Simulation summary

| compound | symmetry | system | measured | theory | remark | result |
|---|---|---|---|---|---|---|
| TaMoS3Se | P3m1 | neutral Mo-on-Se antisite, 24-atom cell | - | rev-vdW-DF2 | - | average DOS within approximately ±0.4 eV of the Fermi level 0.456 states/eV per atom |
| CuPt-ordered GaAlAs2 | R3m | (11-20) surface, 8.1 Å film | - | HSE06@PBE | - | conduction band minimum below the vacuum level 3.8 eV |
| zinc blende SiSn | - | - | - | DFT-r2SCAN | - | Voigt–Reuss–Hill shear modulus 41.65 GPa; E$_{VRH}$ 102.8 GPa; elastic stiffness constant C$_{11}$ 104.6 GPa; elastic stiffness constant C$_{12}$ 44.20 GPa; elastic stiffness constant C$_{44}$ 51.66 GPa; Poisson's ratio (Hill) 0.234 |
| strontium calcium fluoride (Sr$_2$CaF$_6$) | P$\bar{3}$m1, #164 | - | - | DFT (LDA) | without LO-TO splitting | maximum zone-center phonon frequency (no LO-TO splitting) 397 1/cm |
| BaSrF$_2$ClI | Pm, #6 | - | - | WC | doubtful: it includes the strain energy of another functional's geometry | formation energy from the elements -3.1 eV per atom |
| rubidium bismuth oxide (RbBiO$_2$) | C2/c, #15 | (001) slab, 12.6 Å thick film | - | DFT-HSE06 | - | calculated E$_g$^dir 3.103 eV |
| InAl3AsBi3 | Cm | (010) surface, 6.6 Å film | - | DFT (LDA) | doubtful: it includes the strain energy of another functional's geometry | surface energy per unit area 0.6 J/m² |
| InAl$_4$P$_3$As$_2$ | Cm, #8 | - | - | DFT-HSE06 | - | calculated E$_g$^dir 2.109 eV |
| cobalt nickel silicide (CoNiSi$_4$) | P4/mmm, #123 | (101) slab, 6.2 Å thick film | - | DFT (LDA) | - | calculated bandgap 0.0 eV |
| In$_2$GaAlSbAs$_3$ | Cm, #8 | - | - | DFT-PBE | - | mixing enthalpy with respect to R3m In$_2$GaAlSb$_4$ and R3m In$_2$GaAlAs$_4$ 0.308 meV per atom |
| palladium nickel silicide (PdNiSi$_4$) | R$\bar{3}$m, #166 | (11$\bar{2}$0) slab, 7.9 Å thick film | - | DFT-PBEsol | - | average DOS within approximately ±0.2 eV of the Fermi level 0.288 states/eV per atom |
| Sn$_2$S$_3$Te | P3m1, #156 | neutral tin-site vacancy ($\mathrm{V_{Sn}}$) (next to 6 S), supercell size: 24 atoms | - | r2SCAN+D3(BJ) | doubtful: the cell, or its vacuum, may be too small for this result | average DOS within approximately ±0.4 eV of the Fermi level 0.236 states/eV per atom |
| Mn-Fe-Co compound Mn$_2$FeCo | P4mm, #99 | - | - | MEAM (force field) | - | B$_0$ 166 GPa |
| Al$_6$TeS$_2$Se$_3$ | - | freestanding sheet | - | DFT-PBEsol | - | ⟨d$_{NN}$⟩ 2.412 angstrom; thickness between the outermost atoms 5.138 angstrom; a-axis lattice constant 6.427 angstrom; Te–neighbour distance averaged over the 3 closest atoms 2.658 angstrom; S–neighbour distance averaged over the 3 closest atoms 2.322 angstrom |
| BiSbS3 | C2/m | sheet, 2 layers | - | PBE+D3(BJ) | - | energy of cleavage 0.4 J/m² |
| 1T-titanium(IV) telluride | - | freestanding sheet, 5 monolayers | TiTe2 (1T-CdI2 type, P-3m1): work function = 5.5 eV ((001) face, very-low-energy electron diffraction) | r2SCAN+D3(BJ)-ATM+SOC | - | workfunction 4.9 eV |
| cobalt blue (CoAl$_2$O$_4$) | - | - | ordered moment = 2.4 μB (spinel, powder, for Co, 1.6 K, zero-field 59Co NMR with measured hyperfine coupling) | DFT-r2SCAN | - | maximum local spin moment 2.431 Bohr magnetons |
| magnesium cadmium mercury telluride (Mg$_2$CdHgTe$_4$) | Pm, #6 | neutral tellurium-on-mercury antisite defect ($\mathrm{Te_{Hg}}$), supercell size: 32 atoms | - | HSEsol | - | calculated largest energy gap near the Fermi level 1.318 eV; calculated E$_{gap}$ (HOMO-LUMO) 1.318 eV |
| tungsten molybdenum silicide (WMoSi$_4$) | C2/m, #12 | (100) slab, 11.8 Å thick film | - | DFT-PBEsol | doubtful: it includes the strain energy of another functional's geometry | surface energy per unit area 2.7 J/m² |
| hafnium aluminum nitride (Hf$_3$AlN) | Cmcm, #63 | (110) slab, 6.3 Å thick film | - | MACE-MPA-0 (machine-learned potential) | - | surface energy per unit area 2.0 J/m² |
| D022 zirconium trialuminide (100) surface | - | 5.9 Å thick film | ZrAl3 (phase not stated): work function = 3.31 eV (1400 K, approximate) | DFT (LDA) | - | workfunction 4.3 eV |
| alpha-tungsten monoboride | - | - | formation enthalpy = -17 kcal/mol (298 K) | PET-OMat-S (machine-learned potential) | - | formation energy from the elements -0.3 eV per atom |
| Hg3SSeTe | P3m1 | (11-20) surface, 4.5 Å film | - | DFT-HSE06 | - | conduction band minimum below the vacuum level 3.9 eV |
| NbP2 | C2/m | (100) surface, 3.9 Å film | - | DFT (LDA) | - | workfunction 4.4 eV |